First-principles data

r2SCAN run on Pb3ZrHf2O9 (Cmmm) (remark: doubtful) finished: conduction-band effective mass = 0.29 m_0
LAK run on bcc Fe (Im-3m) finished: D(E) averaged from about 0.2 eV below to about 0.2 eV above EF = 0.732 states/eV per atom, average Fermi velocity = 4.918 10⁵ m/s, spin polarization near EF = -68.68 %, largest atomic spin magnetic moment = 2.857 μB [experiment: ordered moment 2.2 μB (for Fe, polarized neutron diffraction)]
PBEsol run on GaIn2ScO6 (R3), biaxially strained by +0.75% in the (0001) plane finished: relative change in the (0001) interplanar spacing = -0.735 %
rSCAN run on fluorite HfO2 (remark: doubtful: it includes the strain energy of another functional's geometry) finished: relative energy vs. the P21/c polymorph = 81.12 meV/atom
PBE run on AlSc2N3 (Immm), biaxially strained by -0.5% in the (001) plane finished: conduction-band effective mass = 0.31 m_0
PBE+D3(BJ) run on ZrHf2S6 (P-3m1) finished: atomic volume = 21.7 Å³/atom
PBEsol run on NiK2O2 (I4/mmm), biaxially strained by -3.6% in the (001) plane finished: wavenumber of the lowest-lying optical phonon at the Brillouin zone centre (negative if imaginary) = 89.17 cm-1
rev-vdW-DF2 run on Pb4SSe2Te (Pm) finished: average of the 3 shortest interatomic distances from the Pb site = 3.041 angstrom
PBE run on PtCoNi2B2 (Fmm2) finished: net magnetization = 0.15 μ_B/atom
PBE run on TiNbBa2O6 (P4/mmm), +4.5% shear, axes [100] and [001] finished: computed band gap = 0.00 eV
r2SCAN+D3(BJ) run on PtTiS2Se2 (Pm) finished: mh* (harmonic average over directions) = 0.906 m_0
LDA run on TaW2MoSe8 (P-6m2) finished: D(E) averaged from about 0.4 eV below to about 0.4 eV above EF = 0.195 states/eV per atom
RPBE run on InGaZnO4 (R3m), -1.6% biaxial strain in the (0001) plane finished: mh* (harmonic average over directions) = 1.147 m_0
PBEsol run on TiZrBa2O6 (Amm2), biaxially strained by +1.5% in the (001) plane finished: longest Ba–neighbour distance in the first coordination sphere = 3.027 angstrom, relative change in the (001) interplanar spacing = -0.982 %
HSE06@PBE run on wurtzite GaN (P63mc), biaxially strained by -1% in the (0001) plane finished: computed lowest direct bandgap = 3.276 eV [experiment: unstrained GaN (wurtzite, P63mc): band gap 3.5 eV]
PBE run on HgCaGeSe3 (P-6) finished: conduction-band effective mass = 1.53 m_0
PBE+U run on NbMnF7 (P21/m) finished: formation enthalpy = -3.22 eV/atom
PBEsol run on TeO3 (R-3c), +1.12% shear, axes [0001] and [11-20] finished: total energy per atom referenced to zero strain = 0.776 meV/atom, shear stress σs = 1.835 GPa
PET-MAD-S 1.6+D3(BJ) (machine-learned potential) run on PtTiSi (F-43m) finished: atomic volume = 16.6 Å³/atom
PET-OMat-S (machine-learned potential) run on orthorhombic CrB finished: atomic volume = 8.3 Å³/atom [experiment: volume 8.50 Å³/atom (diffraction)]
HSE06@PBE run on BiOBr (P4/nmm), on the lattice of BiOCl finished: computed lowest direct bandgap = 3.321 eV [experiment: unstrained BiOBr (P4/nmm): smallest direct gap 3.0 eV (293 K, optical absorption)]
PBE run on NiCoGeSi (Pmn21), -2.25% [100] uniaxial strain finished: a = 3.179 angstrom, b-axis length = 5.378 angstrom, lattice parameter c = 5.914 angstrom, mass per unit volume = 7.172 g/cm^3, mean nearest-neighbour (NN) spacing = 2.307 angstrom, distance from silicon to the closest atom in its first coordination shell = 2.261 angstrom
rev-vdW-DF2 run on Al2B2N3P (Pmm2), P = 1 GPa finished: longest Al–neighbour distance in the first coordination sphere = 1.948 angstrom, ΔV/V0 = -2.859 %
PET-OMat-S (machine-learned potential) run on Tl6TeO6 (R-3) finished: atomic volume = 23.7 Å³/atom
PBE run on MgSnO2 (Imma) (remark: doubtful) finished: mh* (harmonic average over directions) = 1.242 m_0
PBE run on WO3 (Cmcm), biaxially strained by +2.4% in the (010) plane finished: a = 5.645 angstrom, b-axis length = 5.418 angstrom, lattice parameter c = 7.718 angstrom, mass per unit volume = 6.522 g/cm^3, mean nearest-neighbour (NN) spacing = 1.839 angstrom, distance from oxygen to the closest atom in its first coordination shell = 1.803 angstrom [experiment: unstrained WO3 (α): density 7.29 g/cm³ (theoretical (fully dense) density)]
LDA run on Al3Ga4As7 (Cm) finished: a = 13.21 angstrom, b-axis length = 3.989 angstrom, lattice parameter c = 11.94 angstrom, mass per unit volume = 4.692 g/cm^3, mean nearest-neighbour (NN) spacing = 2.438 angstrom, conventional-cell β = 95.71 degrees
r2SCAN run on NiCoSi4 (C2/m) finished: D(E) averaged from about 0.4 eV below to about 0.4 eV above EF = 0.175 states/eV per atom
MACE-MPA-0 (machine-learned potential) run on Ca2SbTaO6 (P4/mmm) finished: formation enthalpy = -2.44 eV/atom
PBE run on AlYPAs (R3m) finished: conduction-band effective mass = 0.17 m_0
LDA run on Ti2RbCP (P4mm) finished: atomic volume = 21.9 Å³/atom
PBE0@PBE run on M-TaYO4 (C2/c) finished: computed band gap = 6.63 eV [experiment: band gap 5.0 eV (transmittance)]